Simulation summary

When tetragonal Al5NP4 [I-4, #82] is calculated with BLYP+D3, the calculated largest eigenvalue gap in the neighborhood of the Fermi level is 1.741 eV and the calculated energy gap between occupied and unoccupied states is 1.741 eV.
When a neutral O monovacancy (next to 2 Ge) in tetragonal Sr2GeO4 [I4/mmm, #139] (35-atom cell) is calculated with DFT-HSE06, the calculated largest eigenvalue gap in the neighborhood of the Fermi level is 2.936 eV and the calculated energy gap between occupied and unoccupied states is 2.936 eV.
When a neutral Ca antisite on the Fe site in monoclinic CaFeO2Cl [C2/m, #12] (30-atom cell) is calculated with DFT-HSE06 (remark: not the ground state; doubtful), the calculated largest eigenvalue gap in the neighborhood of the Fermi level is 1.446 eV.
We ran r2SCAN+D4 on a neutral P monovacancy (site 3 of 7) in rhombohedral Ga3Al5P7As [R3m, #160] (48-atom cell) and found that its calculated largest eigenvalue gap in the neighborhood of the Fermi level is 0.554 eV and its calculated energy gap between occupied and unoccupied states is 0.000 eV.
When a neutral S antisite on the B site in orthorhombic CuBSSe [I212121, #24] (32-atom cell) is calculated with r2SCAN+D4 (remark: doubtful), the calculated largest eigenvalue gap in the neighborhood of the Fermi level is 0.645 eV.
We ran HISS on triclinic Gd2Nb2PO7 [P1, #1] (middle pair) and found that its calculated largest eigenvalue gap in the neighborhood of the Fermi level is 2.214 eV, its calculated energy gap between occupied and unoccupied states is 2.214 eV, its cell spin magnetic moment is 28 μ_B and its largest atomic spin magnetic moment is 6.947 μ_B.
We ran B3PW91 on a N dopant on an O site (next to 1 H and 1 S) in cobaltkieserite (H2CoSO5) (10% N) (remark: doubtful: the run may have ended in a false, metastable or unconverged electronic or spin state) and found that its calculated largest eigenvalue gap in the neighborhood of the Fermi level is 1.376 eV, its calculated energy gap between occupied and unoccupied states is 1.376 eV, its cell spin magnetic moment is 5 μ_B and its largest atomic spin magnetic moment is 2.666 μ_B.
We ran DFT-HSE06 on orthorhombic In3AlP2Sb2 [Amm2, #38] and found that its calculated largest eigenvalue gap in the neighborhood of the Fermi level is 0.691 eV and its calculated energy gap between occupied and unoccupied states is 0.691 eV.
When orthorhombic SnSi13 [Imm2, #44] is calculated with DFT-HSE06, the calculated largest eigenvalue gap in the neighborhood of the Fermi level is 0.707 eV and the calculated energy gap between occupied and unoccupied states is 0.707 eV.
We ran DD-r2SCANH on rhombohedral Na2Mn3Cl8 [R-3m, #166] and found that its calculated largest eigenvalue gap in the neighborhood of the Fermi level is 6.841 eV, its calculated energy gap between occupied and unoccupied states is 6.841 eV and its largest atomic spin magnetic moment is 4.615 μ_B.
We ran DD-r2SCANH on beta-CuCNS [P63mc, #186] and found that its calculated largest eigenvalue gap in the neighborhood of the Fermi level is 3.822 eV and its calculated energy gap between occupied and unoccupied states is 3.822 eV. Measurements on it find a band gap of 3.6 eV.
We ran DFT-HSE06 on rhombohedral AuOCl [R-3, #148] and found that its calculated largest eigenvalue gap in the neighborhood of the Fermi level is 2.353 eV and its calculated energy gap between occupied and unoccupied states is 2.353 eV.